First-principles data

We ran DFT-r2SCAN on HgPb3S2Se2 [R3m] and found that its volume is 27 Å³/atom.

When InGeI2Br [Cm] is calculated with DFT-r2SCAN, the volume is 37 Å³/atom.

We ran DFT (LDA) on Ag2MgSiS4 [I-42m] and found that its volume is 20 Å³/atom.

When Ir7Ag [P4/mmm] is calculated with optPBE-vdW, the volume is 15 Å³/atom.

We ran PET-OMAD-S (machine-learned potential) on Ga3N2P [I-4m2] and found that its volume is 14 Å³/atom.

We ran DFT-PBEsol on Pb3SeTe2 [P-3m1] and found that its volume is 32 Å³/atom.

We ran DFT-PBEsol on NiNbTi2 [Cmmm] (remark: doubtful: it relaxed to a cell whose proportions differ from the given one's by over 8%) and found that its volume is 15 Å³/atom.

We ran DFT (LDA) on V2Ru [P-3m1] and found that its volume is 13 Å³/atom.

When GaSc4N5 [I4/m] is calculated with DFT-HSE06, the volume is 11 Å³/atom.

We ran r2SCAN+D4 on Cu3Al [R-3m] and found that its volume is 12 Å³/atom.

We ran DFT-HSE06 on lithium chloride (LiCl) [P6_3/mmc] and found that its volume is 20 Å³/atom. As measured, LiCl (Fm-3m) has a volume of 17.00 Å³/atom (diffraction).

When ordered Ga0.25Al0.75N [R3m] (-1% biaxial strain in the (0001) plane) is calculated with BEEF-vdW, the volume is 11 Å³/atom.

We ran DFT-PBEsol on Sn2CdMgP2As2 [P1] (+3% uniaxial strain along [100]) and found that its volume is 26 Å³/atom.

When rutile-type iridium oxide (-3% uniaxial strain along [001]) is calculated with DFT-r2SCAN, the volume is 11 Å³/atom. Experiment gives unstrained IrO2 (P42/mnm) a volume of 10.68 Å³/atom (diffraction).

When MgLi2SbS4 [I-42m] is calculated with vdW-DF3-opt1, the volume is 22 Å³/atom.

When AlIn2ScN4 [R-3m] is calculated with DFT-r2SCAN, the volume is 11 Å³/atom.